DFT results

Calculations on a sheet of Sb6SeTe8 (C2/m) (2 layers) with PET-OMat-S+D3(BJ) (machine-learned potential) yield an energy of cleavage of 0.40 J/m².

Experimentally, undoped HgIn2S4 (Fd-3m) has a band gap of 1.64 eV (300 K, optical transmission). With DFT-HSE06, we obtain for a neutral In vacancy in mercury thioindate (I4_1/amd) (cell size N_atoms = 28) a calculated widest band gap in the vicinity of the Fermi level of 0.359 eV, a calculated gap between the highest occupied and lowest unoccupied levels of 0.000 eV, a net magnetic moment of the simulation cell (spin only) of 3 μB and a highest spin magnetic moment among all atomic sites of 0.457 μB.